Calculated properties

According to r2SCAN+U, Li6CuCl8 (I4/mmm) has a maximum spin moment within an atomic sphere of 0.61 μB. According to r2SCAN+rVV10, MnP2S8 (P-1) has a maximum spin moment within an atomic sphere of 3.01 μB. According to r2SCAN meta-GGA, Sc5Mg3 (P4/mmm) has a maximum spin moment within an atomic sphere of 0.41 μB. According to r2SCAN+U, Mn4Ta2O9 (P-3c1) has a maximum spin moment within an atomic sphere of 4.22 μB and an E(best non-AM order) − E(best AM order) of -3.6 meV per magnetic atom. In experiments on it, the ordered moment is 4.8 μB (trigonal corundum-derived, for Mn, 1 K, powder neutron diffraction).